Calculations on romarchite (SnO) (biaxially strained by +3.6% in the (001) plane, cell otherwise fixed) with LAK yield a calculated band gap Eg of 0.88 eV. When unstrained SnO (P4/nmm) is measured, the band gap is 0.7 eV.
Calculations on TaGe (Fm-3m) (on the lattice of HfGe) with optB86b-vdW yield a calculated band gap Eg of 0.00 eV.
Calculations on tetragonal CsLaO₂ (P4mm, No. 99) with HSE06@PBE yield a calculated band gap Eg of 2.85 eV.
With r2SCAN meta-GGA, we obtain for triclinic InAl₂GaAs₃Sb (P1, No. 1) (P1-ordered, unlike-pair fraction 54%) a calculated band gap Eg of 0.98 eV.
Calculations on tetragonal Pb₂CuTeO₆ (I4/m, No. 87) with DFT (PBE) yield a calculated band gap Eg of 1.15 eV.
With GW (G0W0 from PBE), we obtain for rock-salt LiBr (Fm-3m) (+1.8% shear strain between [001] and [110]) a calculated band gap Eg of 7.07 eV. When unstrained LiBr (Fm-3m) is measured, the optical gap is 7.2 eV (lowest absorption peak).
Calculations on InGa3Al2As6 (P3m1) with r2SCAN meta-GGA yield a calculated band gap Eg of 0.74 eV.
With DFT (PBEsol), we obtain for CuPt-ordered InGaAs2 (R3m) (+1% biaxial strain in the (0001) plane) a calculated band gap Eg of 0.00 eV. Experiment gives Ga0.5In0.5As (alloy, F-43m) a band gap of 0.72 eV (polycrystal, 300 K, direct, n = 5e16 to 2.5e18 cm-3, photoconductivity).
With DFT (PBEsol), we obtain for anatase TiO2 (I41/amd) (+1% uniaxial strain along [110], other dimensions held) a calculated band gap Eg of 2.00 eV. Experimentally, unstrained TiO2 (anatase, I41/amd) has a band gap of 3.2 eV.
Calculations on CdZn3S3Se (P3m1) (+4.5% biaxial strain in the (0001) plane) with PBE0@PBE yield a calculated band gap Eg of 3.07 eV.
Calculations on trigonal In₃Ga₂AlP₆ (P3m1, No. 156) with DFT (PBEsol) yield a calculated band gap Eg of 0.69 eV.
With GW (G0W0 from PBE), we obtain for trigonal ZnSiN₂ (P3m1, No. 156) a calculated band gap Eg of 1.80 eV.
With B3PW91, we obtain for trigonal Al₃SbAs₂ (P3m1, No. 156) a calculated band gap Eg of 1.74 eV.
With GLLB-SC, we obtain for HgZnS2 (R3m) (+1% biaxial strain in the (0001) plane) a calculated band gap Eg of 1.15 eV.
With DFT-LDA, we obtain for cubic Li₃In (Fm-3m, No. 225) a calculated band gap Eg of 0.00 eV.
With mBJ, we obtain for PbBiFeTiO6 (Imm2) (+3% biaxial strain in the (001) plane) a calculated band gap Eg of 2.02 eV.
With DFT (PBEsol), we obtain for rhombohedral Mg₂InGa₃O₈ (R-3m, No. 166) ((0001) plane strained biaxially by -1.6%) a calculated band gap Eg of 2.76 eV.
With HSE03, we obtain for InCu3O2 (R-3m) (at 7.5 GPa) a calculated band gap Eg of 0.00 eV.
Calculations on rhombohedral GaAl₃O₆ (R3, No. 146) (under uniaxial strain of -3% in the [0001] direction) with GW (G0W0 from PBE) yield a calculated band gap Eg of 6.94 eV. Experimentally, GaAl3O6 (alloy, R-3c) has a band gap of 7.88 eV (film, XPS energy-loss onset).
With HSE06@PBE, we obtain for cubic BeCl₂ (Fm-3m, No. 225) a calculated band gap Eg of 3.16 eV.
With r2SCAN meta-GGA, we obtain for Ge5Si3 (P3m1) (+1.5% biaxial strain in the (0001) plane) a calculated band gap Eg of 0.51 eV.
Calculations on rhombohedral Al₂PSb (R3m, No. 160) with PBE0@PBE yield a calculated band gap Eg of 1.67 eV.
Calculations on rhombohedral PbCdSe₂ (R-3m, No. 166) (1 GPa) with DFT (PBEsol) yield a calculated band gap Eg of 0.25 eV.
Calculations on a 2D slab of InGaS₂ (under an in-plane biaxial strain of +1%) with optB86b-vdW yield a calculated band gap Eg of 1.77 eV.